Simulation summary

With DFT (LDA), we obtain for Y5SbAs4 in Immm, No. 71 a density of states within about 0.2 eV of the Fermi level of 0.127 states/eV per atom.
With DFT (PBEsol), we obtain for ZrMoAl6 in P4/mmm a density of states within about 0.2 eV of the Fermi level of 0.422 states/eV per atom.
With vdW-DF2, we obtain for Ti2ZnGa3 in R-3m a density of states within about 0.2 eV of the Fermi level of 0.698 states/eV per atom.
With DFT (r2SCAN), we obtain for LaRuCoB2 in I-4m2 a density of states within about 0.2 eV of the Fermi level of 0.289 states/eV per atom, a Drude plasma energy (mean over directions) of 2.750 eV, a Drude plasma energy (in the basal plane) of 2.792 eV, a Drude plasma energy (along c) of 2.664 eV, a resistivity times mean free path, ρλ (mean over directions) of 29.11 10⁻¹⁶ Ω m² and a resistivity times mean free path, ρλ (in the basal plane) of 27.96 10⁻¹⁶ Ω m².
Calculations on SrAg5Cd in I-4m2, No. 119 (with the lattice vectors of SrAg5In) with DFT (PBEsol) yield a density of states within about 0.2 eV of the Fermi level of 0.411 states/eV per atom.
With DFT (LDA), we obtain for elemental silver (Ag) in Fm-3m, No. 225 (under uniaxial strain of -2% in the [110] direction) a density of states within about 0.2 eV of the Fermi level of 0.254 states/eV per atom, a mean Fermi velocity of 14.41 10⁵ m/s, a Drude plasma energy (mean over directions) of 9.413 eV, a resistivity times mean free path, ρλ (mean over directions) of 8.100 10⁻¹⁶ Ω m², an energy relative to the unstrained cell of 2.297 meV/atom and a uniaxial stress, positive in tension of -2.683 GPa. When unstrained Ag (Fm-3m) is measured, the plasma energy is 9 eV.
With DFT (LDA), we obtain for PbHg4S3Se2 in C2/m, No. 12 (with the lattice vectors of PbCd4S3Se2) a density of states within about 0.2 eV of the Fermi level of 0.204 states/eV per atom.
Calculations on L12 CrPt3 with hybrid DFT (HSE06) yield a density of states within about 0.2 eV of the Fermi level of 0.998 states/eV per atom, a spin polarisation near the Fermi level of 45.38 % and a largest spin moment on one atom of 3.484 μB. Measurements on it find an ordered moment of 2.88 μB (for Cr, polarized neutron diffraction).
Calculations on molybdenum diarsenide (MoAs2) in C2/m, No. 12 with optPBE-vdW yield a density of states within about 0.2 eV of the Fermi level of 0.405 states/eV per atom.
Calculations on Y2Al2Se in R-3m, No. 166 with r2SCAN+SOC yield a density of states within about 0.2 eV of the Fermi level of 0.327 states/eV per atom.
With TPSS, we obtain for RuCu2Al in F-43m a density of states within about 0.2 eV of the Fermi level of 0.377 states/eV per atom and a mean Fermi velocity of 4.983 10⁵ m/s.
Calculations on Ca2AuMg in P4/mmm (on the lattice of Ca2AuAg) with DFT (r2SCAN) yield a density of states within about 0.2 eV of the Fermi level of 0.732 states/eV per atom, a mean Fermi velocity of 5.169 10⁵ m/s, a Drude plasma energy (mean over directions) of 5.464 eV, a Drude plasma energy (in the basal plane) of 5.559 eV, a Drude plasma energy (along c) of 5.269 eV and a resistivity times mean free path, ρλ (mean over directions) of 11.44 10⁻¹⁶ Ω m².
Calculations on NbTi4Mo in P3m1, No. 156 with DFT (r2SCAN) yield a density of states within about 0.2 eV of the Fermi level of 1.370 states/eV per atom, a Drude plasma energy (mean over directions) of 3.233 eV, a Drude plasma energy (in the basal plane) of 3.253 eV, a Drude plasma energy (along c) of 3.193 eV, a resistivity times mean free path, ρλ (mean over directions) of 12.81 10⁻¹⁶ Ω m² and a resistivity times mean free path, ρλ (in the basal plane) of 12.51 10⁻¹⁶ Ω m².
With hybrid DFT (HSE06), we obtain for hcp ruthenium metal in P6_3/mmc, No. 194 (uniaxially strained by +3% along [0001], zero transverse strain) a density of states within about 0.2 eV of the Fermi level of 0.660 states/eV per atom, a mean Fermi velocity of 7.970 10⁵ m/s and a uniaxial stress, positive in tension of 19.93 GPa.
Calculations on InGeGaTe3 in I4mm (-1% biaxial strain in the (100) plane) with r2SCAN+SOC (remark: doubtful: the average over energy may be far from the value at the Fermi level itself, and can even change the other way) yield a density of states within about 0.2 eV of the Fermi level of 0.339 states/eV per atom.
Calculations on Pb3Ge2Sn in Imm2 with revTPSS yield a density of states within about 0.2 eV of the Fermi level of 0.218 states/eV per atom.
With DFT (r2SCAN), we obtain for Fe6ZnGe in P4/mmm, No. 123 a density of states within about 0.2 eV of the Fermi level of 0.396 states/eV per atom, a spin polarisation near the Fermi level of -42.85 % and a largest spin moment on one atom of 2.686 μB.
Calculations on Ca2AgCuP2 in P-6m2, No. 187 with DFT (LDA) yield a density of states within about 0.2 eV of the Fermi level of 0.137 states/eV per atom.
Calculations on L12 MnZn3 with OFR2 (remark: not the ground state) yield a density of states within about 0.2 eV of the Fermi level of 0.545 states/eV per atom, a mean Fermi velocity of 5.323 10⁵ m/s, a spin polarisation near the Fermi level of -34.33 % and a largest spin moment on one atom of 3.074 μB. In the lab, MnZn3 (α) shows an ordered moment of 2.5 μB (for Mn, neutron diffraction).
Calculations on LaZr3N4 in Cmmm, No. 65 with hybrid DFT (HSE06) yield a density of states within about 0.2 eV of the Fermi level of 0.276 states/eV per atom.
Calculations on Sc2AgAl in Cmcm, No. 63 (with the lattice vectors of Sc2AgZn) with DFT (PBEsol) yield a density of states within about 0.2 eV of the Fermi level of 0.803 states/eV per atom.
With vdW-DF3-opt1, we obtain for Hf2TaNbC4 in Pmm2, No. 25 a density of states within about 0.2 eV of the Fermi level of 0.292 states/eV per atom.
With AM05, we obtain for LuPd in Cmcm, No. 63 (with the lattice vectors of YPd) a density of states within about 0.2 eV of the Fermi level of 0.632 states/eV per atom and a mean Fermi velocity of 5.269 10⁵ m/s.
With hybrid DFT (HSE06), we obtain for Hf2Nb5 in R-3m, No. 166 a density of states within about 0.2 eV of the Fermi level of 1.128 states/eV per atom.